Simulation summary

- NaLiSn2I6 in R3: r2SCAN+rVV10 average partial charge on sodium by Bader partitioning 0.86 e, average partial charge on lithium by Bader partitioning 0.91 e, average partial charge on tin by Bader partitioning 0.99 e, average partial charge on iodine by Bader partitioning -0.63 e
- monoclinic C$_{13}$H$_{12}$N$_{4}$O$_{2}$ in #11: r2SCAN+rVV10 average partial charge on carbon by Bader partitioning 0.41 e, average partial charge on hydrogen by Bader partitioning 0.11 e, average partial charge on oxygen by Bader partitioning -1.19 e, average partial charge on nitrogen by Bader partitioning -1.05 e
- SrZnGa2Ge in Imm2: DFT-r2SCAN reflectivity for light of wavelength 450 nm 61 %, reflectivity for light of wavelength 550 nm 58 %, reflectivity for light of wavelength 633 nm 53 %, reflectivity for light of wavelength 650 nm 54 %
- C12H16Br2N2Na2O7S2 in C2: r2SCAN+rVV10 B/G 1.83, longitudinal sound velocity 3.38 km s⁻¹, shear wave velocity 1.90 km s⁻¹, Debye velocity 2.11 km s⁻¹, characteristic Debye temperature Θ 283 K, amorphous limit of the lattice thermal conductivity 0.81 W/m·K
- Sr3Ni6Sb4P2 in Immm: DFT-r2SCAN electric field gradient (EFG) V$_{zz}$ at antimony nuclei 22.6 ×10²¹ V/m², η$_{Q}$(Sb) 0.02, abs(C$_{Q}$) for Sb 296 MHz, frequency of the uppermost Sb NQR line 88.8 MHz, electric field gradient (EFG) V$_{zz}$ at phosphorus nuclei 4.80 ×10²¹ V/m², η$_{Q}$(P) 0.68
- CrCo2ZnN in P4/mmm: DFT-r2SCAN average volume per atom 10.7 Å³/atom
- triclinic C$_{11}$H$_{12}$O$_{5}$ in #1: r2SCAN+rVV10 calculated bandgap energy 3.72 eV
- orthorhombic AuMg$_{2}$Sr in #63: DFT-r2SCAN total DOS at the Fermi energy calculated with SOC 0.50 per eV per atom
- tetragonal AlAuPt$_{2}$ in #123: DFT-r2SCAN average volume per atom 15.3 Å³/atom
- cubic Fe$_{3}$Ga$_{2}$La$_{5}$ in #199: DFT-r2SCAN avg. Bader vol. (La) 25.9 Å³, avg. Bader vol. (Fe) 22.0 Å³, avg. Bader vol. (Ga) 24.0 Å³
- tetragonal Ir$_{4}$PtTi$_{5}$ in #123: DFT-r2SCAN resistivity–mean free path product along the worst axis 14.7 ×10⁻¹⁶ Ω m²
- tetragonal ordered Ba$_{2.5}$Sr$_{0.5}$Zn$_{2}$ in #123: DFT-r2SCAN rigidity modulus 12.7 GPa, modulus of elasticity in tension 30.8 GPa, Poisson's ratio σ 0.22, mass density 4.41 g cm⁻³, inverse volume compressibility 18.0 GPa, universal anisotropy index (5G_V/G$_{R}$ + K$_{V}$/K$_{R}$ − 6) 0.04
- trigonal Bi$_{2}$Br$_{9}$CsRb$_{2}$ in #164: r2SCAN+rVV10 in-plane (ab) hole effective mass 2.5 m₀, m$_{h}$* (∥ c) 0.56 m₀
- orthorhombic Ag$_{2}$F$_{7}$K$_{3}$ in #68: DFT-r2SCAN average volume per atom 16.9 Å³/atom; vs experimental value: volume 17.08 Å³/atom (293 K, diffraction)
- triclinic BaCo$_{5}$La$_{4}$O$_{15}$ in #2: r2SCAN+U shifted to the HSE06 gap calculated excess of the optical onset over the energy gap 0.03 eV, direct absorption onset at α = 10 μm⁻¹ 2.11 eV, optical absorption coefficient for vertical transitions at a wavelength of 589 nm 9.8 per μm, theoretical maximum power conversion efficiency of a 0.5 μm thick solar cell from direct absorption 30.5 %
- LaAu3 in Pmmn: DFT-r2SCAN formation energy from the elements -0.74 eV/atom
- MgCu2Zn in Fm-3m: DFT-r2SCAN 400–700 nm absorption cross section per volume of a sphere in water in the small-particle limit 21 μm²/μm³, 700–1350 nm absorption cross section per volume of a sphere in water in the small-particle limit 0.75 μm²/μm³
- hexagonal Cu$_{2}$EuGa$_{3}$ in #191: DFT-r2SCAN magnetic moment per atom 0.00 μ_B/atom
- orthorhombic AlCePt in #62: DFT-r2SCAN cerium site moment 0.93 Bohr magnetons
- monoclinic Ba$_{2}$Mg$_{3}$Si$_{4}$ in #12: DFT-r2SCAN elastic constant C$_{44}$ 44.0 GPa, elastic constant C$_{55}$ 40.4 GPa, elastic constant C$_{66}$ 44.7 GPa, elastic constant C$_{15}$ -11.1 GPa, elastic constant C$_{25}$ 4.2 GPa, elastic constant C$_{35}$ 4.2 GPa
- monoclinic F$_{3}$MnO in #15: r2SCAN+U+rVV10 avg. Bader vol. (Mn) 8.6 Å³, avg. Bader vol. (O) 14.5 Å³, avg. Bader vol. (F) 14.6 Å³
- tetragonal ordered TlBr$_{0.5}$Cl$_{0.5}$ in #123: r2SCAN+rVV10 formation energy from the elements -1.04 eV/atom
- tetragonal Ca$_{2}$Cu$_{4}$GeSb$_{3}$ in #115: DFT-r2SCAN D(E$_{F}$) 0.29 per eV per atom
- monoclinic C$_{4}$H$_{14}$CoN$_{2}$O$_{6}$P$_{2}$ in #15: r2SCAN+rVV10 avg. Bader vol. (N) 11.0 Å³, avg. Bader vol. (H) 5.8 Å³, avg. Bader vol. (Co) 11.9 Å³, avg. Bader vol. (C) 7.9 Å³, avg. Bader vol. (P) 3.7 Å³, avg. Bader vol. (O) 18.1 Å³
- monoclinic HfK$_{3}$S$_{6}$Y$_{2}$ in #12: DFT-r2SCAN average partial charge on potassium by Bader partitioning 0.80 e, average partial charge on yttrium by Bader partitioning 1.96 e, average partial charge on hafnium by Bader partitioning 2.17 e, average partial charge on sulfur by Bader partitioning -1.41 e
- trigonal ordered Mg$_{0.2}$Zn$_{0.8}$S in #156: DFT-r2SCAN in-plane (ab) hole effective mass 0.94 m₀
- monoclinic Cu$_{2}$IrMg$_{8}$ in #12: DFT-r2SCAN (remark: metallic, and in good metals electrons carry most of the heat) B/G 1.98, longitudinal sound velocity 4.71 km s⁻¹, shear wave velocity 2.59 km s⁻¹, Debye velocity 2.88 km s⁻¹, characteristic Debye temperature Θ 327 K, amorphous limit of the lattice thermal conductivity 0.80 W/m·K
- trigonal Cl$_{6}$HfZn in #163: r2SCAN+rVV10 density of states effective mass for electrons 2.8 m₀, N$_{C}$ (300 K) 1.2e+20 cm^-3, energy separation between the two lowest conduction bands 0.00 eV, effective hole mass 5.4 m₀, hole DOS mass m$_{dh}$ 14 m₀, effective density of states at the valence band edge at 300 K 1.3e+21 cm^-3
- hexagonal Ge$_{3}$Hf$_{3}$Ta$_{2}$ in #193: DFT-r2SCAN unscreened free-carrier plasma energy ħω_p 2.85 eV, minimum principal-axis bare plasma energy ħω_p,min 2.16 eV, lowest plasmon energy ħω_pl 19.73 eV, fraction of incident sunlight absorbed by an opaque specimen 46 %, luminous transmittance of a 10 nm thick film 19 %, width of the hyperbolic region 0.00 eV
- RbPbTiCl6 in P1: r2SCAN+U+rVV10 shifted to the HSE06 gap calculated excess of the optical onset over the energy gap 0.18 eV, direct absorption onset at α = 10 μm⁻¹ 4.58 eV, optical absorption coefficient for vertical transitions at a wavelength of 589 nm 0.00 per μm, theoretical maximum power conversion efficiency of a 0.5 μm thick solar cell from direct absorption 2.7 %
- beta-brass (CuZn) in Pm-3m: DFT-r2SCAN unscreened free-carrier plasma energy ħω_p 9.87 eV, lowest plasmon energy ħω_pl 2.49 eV, threshold photon energy ħω_ib for interband absorption 2.47 eV, width of the transparent window on the high-energy side of the plasmon 0.00 eV, localized surface plasmon resonance quality factor −ε$_{1}$/ε$_{2}$ at 633 nm 12, fraction of incident sunlight absorbed by an opaque specimen 16 %
- CuNi3Sn2S8 in Imm2: DFT-r2SCAN resistivity–mean free path product along the worst axis 68.0 ×10⁻¹⁶ Ω m², degree of transport spin polarisation 100 %